| crystal | space group | case | method | remark | result | expt. |
|---|---|---|---|---|---|---|
| carbon (C) | R-3m, rhombohedral | - | vdW-DF-cx | - | mean atomic volume 8.8 Å³/atom | C (Fd-3m): volume = 5.67 Å³/atom (323 K, diffraction) |
| ordered MoS$_{1.25}$Se$_{0.75}$ | P3m1, trigonal | neutral vacant Se site (Va$_\text{Se}$) (site 1 of 3), 36-atom cell, chemical potentials of the pure elements | RPBE | doubtful: it includes the strain energy of another functional's geometry | formation energy 1.74 eV | - |
| body-centered tetragonal indium(001) | - | thickness t = 9.1 Å | DFT (LDA) | doubtful: the k-mesh, or the interpolation on it, may be too coarse | DOS within ~0.2 eV of E$_{F}$ 0.564 states/eV per atom | - |
| MgCdZn2O4 | Amm2 | (010) surface, 12.0 Å film | PBE+D4 | doubtful: it includes the strain energy of another functional's geometry | γ$_{surf}$ 2.40 J/m^2 | - |
| ilmenite-type lithium niobate | R-3, rhombohedral | - | r²SCAN+rVV10 | - | heat of formation -2.80 eV atom⁻¹ | LiNbO3 (rhombohedral, R3c): formation enthalpy = -1342 kJ/mol, or -2.782 eV/atom (powder, 298 K, oxide melt solution calorimetry with thermochemical cycle) |
| LaRu$_{2}$P$_{2}$ | I4/mmm, tetragonal | Se at the P position (Se$_\text{P}$), 1/10 substitution | DFT-r2SCAN | - | DOS within ~0.4 eV of E$_{F}$ 0.480 states/eV per atom | - |
| Fe$_{8}$SnGeSi$_{6}$ | R3, rhombohedral | - | PBE+rVV10L | - | total magnetic moment per atom 0.51 μB/atom | - |
| MnFeCo$_{2}$B$_{2}$ | Fmm2, orthorhombic | - | DFT-r2SCAN | doubtful: it includes the strain energy of another functional's geometry | formation energy referenced to the Fmmm phases of FeCoB and MnCoB 12.87 meV per atom | - |
| Ga3AlN4 | P3m1 | (11-20) surface, 6.3 Å film | DFT (LDA) | - | computed E$_{g}$ (direct) 2.033 eV | Ga3AlN4 (alloy, P63mc): band gap = 3.95 eV (film, 106 nm, 300 K, spectroscopic ellipsometry) |
| ordered Sn$_{0.5}$Ge$_{0.5}$ | R3m, rhombohedral | - | DFT-r2SCAN | - | DOS within ~0.4 eV of E$_{F}$ 0.132 states/eV per atom | - |
| TiTaC2 | P4/mmm | (110) surface, 11.0 Å film | optB88-vdW | - | DOS within ~0.2 eV of E$_{F}$ 0.331 states/eV per atom | - |
| RuFe$_{2}$Ni(110) | P4/mmm, tetragonal | thickness t = 6.3 Å | DFT-PBEsol | - | DOS within ~0.2 eV of E$_{F}$ 1.546 states/eV per atom; spin polarization near the Fermi level -11.39 %; largest on-site spin moment 3.112 μ_B | - |
| Sc6AlGa3N10 | Amm2 | - | DFT-PBE | - | mean atomic volume 10.8 Å³/atom | - |
| zinc fluoride (ZnF$_{2}$) | - | (001)-oriented slab, about 8 Å thick, with mercury in place of the outermost zinc | DFT (LDA) | - | electron affinity χ 5.03 eV | - |
| TiSn$_{2}$S$_{6}$ | C2/m, monoclinic | Al at the Sn position (Al$_\text{Sn}$), 1/6 substitution | DFT-PBEsol | doubtful: it includes the strain energy of another functional's geometry | energy of substitution -0.91 eV | - |
| CoMn(10-10) | R-3m, rhombohedral | thickness t = 3.5 Å | DFT-PBEsol | doubtful | DOS within ~0.2 eV of E$_{F}$ 2.038 states/eV per atom | - |
| Mo2GeSi3 | Amm2 | (010) surface, 4.6 Å film | DFT-PBEsol | - | γ$_{surf}$ 2.22 J/m^2 | - |
| NbWS$_{4}$ | P-6m2, hexagonal | neutral native W interstitial (W$_\text{i}$), 24-atom cell, chemical potentials of the pure elements | PET-MAD-S 1.6 (machine-learned potential) | doubtful: it includes the strain energy of another functional's geometry | formation energy -0.14 eV | - |
| silicon carbide (SiC) | P-6m2, hexagonal | - | PBEsol+D3(BJ) | - | mean atomic volume 10.8 Å³/atom | SiC (51-layer polytype, R3m): volume = 10.34 Å³/atom (diffraction) |
| ordered Cd$_{0.5}$Hg$_{0.5}$Se | P3m1, trigonal | S at the Se position (S$_\text{Se}$) (next to 3 Cd and 1 Hg), 1/18 substitution | HSEsol | - | computed max. energy gap near E$_{F}$ 0.496 eV; computed HOMO-LUMO gap 0.496 eV | - |
| ZrTi$_{2}$N$_{3}$ | P-3m1, trigonal | Nb at the Zr position (Nb$_\text{Zr}$), 1/4 substitution | PW91 | - | DOS within ~0.4 eV of E$_{F}$ 0.387 states/eV per atom | - |
| ScGe$_{2}$SbTe$_{5}$ | P3m1, trigonal | Mg at the Sc position (Mg$_\text{Sc}$), 1/4 substitution | DFT-PBE | doubtful: it includes the strain energy of another functional's geometry | energy of substitution 1.83 eV | - |
| ZrSiGeO$_{6}$ | P2, monoclinic | - | revPBE | doubtful: it includes the strain energy of another functional's geometry | formation energy referenced to the C222 phases of ZrSi$_{2}$O$_{6}$ and ZrGe$_{2}$O$_{6}$ 6.47 meV per atom | - |
| ordered Ga$_{0.2}$Al$_{0.8}$Sb | Cm, monoclinic | S at the Sb position (S$_\text{Sb}$) (next to 4 Al), 1/15 substitution | SevenNet-0+D3(BJ) (machine-learned potential) | - | energy of substitution -1.32 eV | - |
| SrPdCdGa2 | P4/nmm | (100) surface, 4.4 Å film | DFT-PBEsol | doubtful | DOS within ~0.2 eV of E$_{F}$ 0.714 states/eV per atom | - |
| MnFeTe$_{2}$(10-10) | P-3m1, trigonal | thickness t = 10.6 Å | AM05 | doubtful: it includes the strain energy of another functional's geometry | γ$_{surf}$ 0.72 J/m^2 | - |
| FeB-type titanium monosilicide(100) | Pnma, orthorhombic | thickness t = 6.5 Å | PET-MAD-S 1.6 (machine-learned potential) | - | γ$_{surf}$ 2.68 J/m^2 | - |
| ordered Ge$_{1.5}$Sn$_{1.5}$N$_{4}$ | P-6, hexagonal | - | DFT-PBEsol | - | heat of formation 0.07 eV atom⁻¹ | - |
| Cs$_{4}$Au$_{6}$S$_{5}$ | P31m, trigonal | neutral vacant Cs site (Va$_\text{Cs}$) (13-fold site), 30-atom cell, chemical potentials of the pure elements | r²SCAN+D3(BJ) | doubtful: it includes the strain energy of another functional's geometry | formation energy 3.93 eV | - |
| Hf$_{2}$TiS$_{6}$ | P-3m1, trigonal | neutral Hf-on-Ti antisite defect (Hf$_\text{Ti}$), 36-atom supercell | PBE+D3(BJ) | - | average outward displacement of the defect's nearest neighbors 0.076 Å; displacement d$_{max}$ of the most displaced host atom 0.076 Å | - |
| ordered Sc$_{0.5}$In$_{0.5}$N(110) | P4/mmm, tetragonal | thickness t = 4.6 Å | DFT-r2SCAN | - | electron affinity χ 3.56 eV | - |
| ordered Ta$_{0.5}$Nb$_{0.5}$C(11-20) | P-6m2, hexagonal | thickness t = 9.2 Å | MACE-MPA-0 (machine-learned potential) | - | γ$_{surf}$ 2.21 J/m^2 | - |